PBE gives Pr substituting for La in La2NP in R-3m (1 in 14) a substitution energy of -0.22 eV.

r²SCAN gives YNi2B2C in I4/mmm, No. 139 a density of states within about 0.4 eV of the Fermi energy of 0.377 states/eV per atom.

PBEsol gives a neutral Ta vacancy (site 1 of 2) in LiAgTa2O6 in R3, No. 146 (40-atom cell, from the pure elements) an E_form of 12.77 eV.

PBEsol predicts that a substitutional Ag impurity at the Mg site in C15 Mg2La (1 in 16) has a density of states within about 0.4 eV of the Fermi energy of 0.975 states/eV per atom.

r2SCAN+rVV10 predicts that a neutral Al vacancy in ScAlN2 in Pna21, No. 33 (32-atom cell, from the pure elements) (remark: doubtful: it includes the strain energy of another functional's geometry) has an E_form of 9.64 eV.

PBE gives the (010) surface of CoCuSi2 in Pmc21 (16.9 Å film) (remark: doubtful: it includes the strain energy of another functional's geometry) a surface energy γ of 1.60 J m-2.

PBE0 gives half-Heusler ZrNiSn in F-43m, No. 216 a calculated band-gap energy of 1.20 eV. In experiments on ZrNiSn (F-43m), the band gap is 0.45 eV (half-Heusler, single crystal, optical reflectivity with Kramers-Kronig analysis).

PBEsol predicts that magnesioferrite (MgFe2O4) (remark: not the ground state; doubtful) has a mass density of 4.433 g/cm³. As measured, it has a density of 4.52 g/cm³ (cubic).